Calculated properties

Calculations on TlLi₃I₄ (Cmmm) with DFT-LDA yield an atomic volume of 28.6 Å^3/atom.

Calculations on PbLiN (P6₃mc) with r2SCAN meta-GGA yield an atomic volume of 17.1 Å^3/atom.

With PET-OMat-S (machine-learned potential), we obtain for Al₆Cu₂RhPt₃ (I4mm) (-1% biaxial strain parallel to (001)) an atomic volume of 14.0 Å^3/atom.

With DFT (PBEsol), we obtain for In₂SrI₄ (C2/m) (under 2 GPa) an atomic volume of 36.2 Å^3/atom.

With BEEF-vdW, we obtain for V2MoWO10 (P-4) (remark: not the ground state; doubtful: it relaxed to a cell whose proportions differ from the given one's by over 8%) an atomic volume of 15.3 Å^3/atom.

With SevenNet-0 (machine-learned potential), we obtain for Al₆GaP₄As₃ (R3m) an atomic volume of 21.9 Å^3/atom.

Calculations on Ni₂CuPt₃Nb₆ (C2/m) with PET-OMAD-S (machine-learned potential) yield an atomic volume of 15.0 Å^3/atom.

With r2SCAN meta-GGA, we obtain for KCsBrI (R3m) an atomic volume of 46.5 Å^3/atom.

Calculations on rock salt NaBr (Fm3̄m) (+2% axial strain in the [110] direction) with r2SCAN meta-GGA yield an atomic volume of 26.3 Å^3/atom. As measured, unstrained NaBr (Fm-3m) has a volume of 26.65 Å³/atom (305 K, diffraction).

With BEEF-vdW, we obtain for InAlSc₂ (Fm3̄m) an atomic volume of 21.1 Å^3/atom.

Calculations on Al₃AgTi₄ (Pmmm) with PET-OMAD-S (machine-learned potential) yield an atomic volume of 15.9 Å^3/atom.

Calculations on Pt₃SnS₆Se₂ (P3m1) with MACE-MPA-0+D3(BJ) (machine-learned potential) yield an atomic volume of 20.2 Å^3/atom.

With DFT (PBEsol), we obtain for InZnSc (F4̄3m) an atomic volume of 20.7 Å^3/atom.

Calculations on Ga₅P₄Sb (R3m) with HISS+SOC yield an atomic volume of 21.5 Å^3/atom.

With r2SCAN+rVV10, we obtain for GeSH₂ (Cm) an atomic volume of 18.8 Å^3/atom.

With r2SCAN+rVV10, we obtain for NiO₂F₂ (P1̄) an atomic volume of 10.8 Å^3/atom.

Calculations on Si₃C₂ (Cm) (+0.8% biaxial strain parallel to (001)) with r2SCAN meta-GGA yield an atomic volume of 12.0 Å^3/atom.

With BEEF-vdW, we obtain for Pb₂Se₃S (Fmm2) an atomic volume of 27.7 Å^3/atom.

Calculations on LiNaRb₃I₅ (Imm2) with r2SCAN+D3(BJ)-ATM yield an atomic volume of 39.3 Å^3/atom.

With DFT (PBEsol), we obtain for LiMgSeI (R3m) an atomic volume of 28.4 Å^3/atom.

With TPSS, we obtain for Al₃CuHf₃Si₂ (P6̄2m) an atomic volume of 16.1 Å^3/atom.

Calculations on ZrCaN₂ (R3̄m) with vdW-DF2 yield an atomic volume of 14.0 Å^3/atom.

Calculations on Cd₃Mg₂Te₅ (R3m) (-2% biaxial strain parallel to (101̄0)) with DFT (PBEsol) yield an atomic volume of 33.2 Å^3/atom.

Calculations on Ti3Co2Cu (P4/mmm) (-1.5% biaxial strain in the (001) plane) with EAM (force field) yield an atomic volume of 14.3 Å^3/atom.